BLYP predicts that orthorhombic cerium monosilicide (Pnma) has an a-axis lattice constant of 8.378 Å, a cell length b of 3.975 Å and a lattice parameter c of 6.000 Å. Measurements on it find a = 8.301, b = 3.966, c = 5.965 Å (295 K, neutron powder diffraction, on the paper's own axes).

LAK predicts that rock-salt caesium fluoride (Fm-3m) has an E_f of -2.95 eV per atom. In experiments on CsF (Fm-3m), the formation enthalpy is -131.67 kcal/mol (298 K).

r2SCAN+D4 gives Tl2TeBr6 (P4/mnc) a volume of 33.3 Å3/atom. In experiments on it, the volume is 33.10 Å³/atom (diffraction).

DFT (PBE) predicts that alpha-P4S3 (Pnma) has an a-axis lattice constant of 11.401 Å, a cell length b of 10.365 Å and a lattice parameter c of 16.375 Å. In the lab, P4S3 (Pnma) shows a = 10.456, b = 9.548, c = 13.625 Å (diffraction, on the paper's own axes).

r2SCAN+rVV10 gives Mn2Al3Si3O11(OH)3 (P21/m) an a-axis lattice constant of 8.611 Å, a cell length b of 5.732 Å, a lattice parameter c of 9.651 Å and a beta of 109.06 degrees.

HISS predicts that orthorhombic BaV2O5(SeO3) (Pnma) (on the r2SCAN structure) has a calculated Eg of 3.88 eV. In experiments on it, the band gap is 2.13 eV (powder, UV-vis diffuse reflectance).

DFT (PBEsol) gives grossite monocalcium dialuminate an E_f of -3.08 eV per atom. In the lab, it shows a formation enthalpy of -3994 kJ/mol, or -3.4496 eV/atom (298 K).

SCAN predicts that Ba2BiInS5 (Cmc21) has an E_f of -1.46 eV per atom.

r2SCAN+D3 predicts that D022 TiAl3 (I4/mmm) has an E_f of -0.43 eV per atom. As measured, it has a formation enthalpy of -34 kcal/mol.

r2SCAN0 predicts that chalcopyrite CGSe has a volume of 21.7 Å3/atom. As measured, it has a volume of 21.76 Å³/atom (293 K, diffraction).

vdW-DF2 gives Cr (Im-3m) a m_spin(Cr) of 1.12 μ_B. When it is measured, the ordered moment is 0.4 μB (bcc, for Cr, approximate).

DFT (PBEsol) predicts that wurtzite-stannite Cu2MgSiS4 has a calculated Eg of 1.73 eV. As measured, Cu2MgSiS4 (Pmn21) has a band gap of 3.2 eV (powder, UV/Vis/NIR diffuse reflectance).

r2SCANh predicts that rock-salt calcium monoselenide (Fm-3m) has a volume of 26.1 Å3/atom.

r2SCAN+D3 gives H3PO4 (P21/c) an E_f of -1.63 eV per atom. Experiment gives it a formation enthalpy of -1279 kJ/mol (298.15 K).

rVV10 predicts that cubic perovskite potassium trifluoronickelate has an E_f of -2.40 eV per atom.

optB88-vdW gives alpha-dibismuth trimolybdenum dodecaoxide an E_f of -1.99 eV per atom.